DFT-PBE run on rock salt ScN, (001) facet, 6.8 Å film finished: electron affinity = 3.3 eV
DFT-PBE run on zircon-type LuPO4, (110) facet, 9.6 Å film finished: electron affinity = 2.8 eV
HSE06+D3(BJ) run on In2PSb in P3m1, #156, (11-20) facet, 17.8 Å film finished: electron affinity = 4.2 eV
HSE06@PBE run on wurtzite CdSe in P63mc, (10-10) surface, 11.2 Å film finished: electron affinity = 4.3 eV [lab value: CdSe (wurtzite, P63mc): electron affinity 4.95 eV (300 K)]
hybrid DFT (HSE06) run on TiO2-II in Pbcn, #60, (010) facet, 11.2 Å film finished: electron affinity = 4.0 eV [lab value: TiO2 (phase not stated): electron affinity 4 eV]
hybrid DFT (HSE06) run on Si2GeSn in R3m, #160, (11-20) facet, 6.2 Å film, hydrogen-capped finished: electron affinity = 3.0 eV
PBE+D3 run on In3P2As in P3m1, (11-20) surface, 6.3 Å film finished: electron affinity = 4.6 eV
MS2 run on SnSSe in P63mc, #186, isolated sheet, 1 layer (remark: doubtful) finished: electron affinity = 5.3 eV
DFT (LDA) run on Sr2ZrTiO6 (strontium zirconium titanium oxide) in I4/m, #87, (100) facet, 5.6 Å film finished: electron affinity = 2.1 eV
HSE06@PBE run on 3C-GaP, (110) facet, 9.7 Å film finished: electron affinity = 4.1 eV [lab value: electron affinity 3.74 eV ((110) face, photoemission ionisation energy less the band gap)]
PBE+D3 run on In4AlGaSe6, sheet (remark: doubtful) finished: electron affinity = 3.9 eV
DFT-PBE run on GaAlNAs in R3m, #160, (11-20) facet, 3.5 Å film finished: electron affinity = 3.1 eV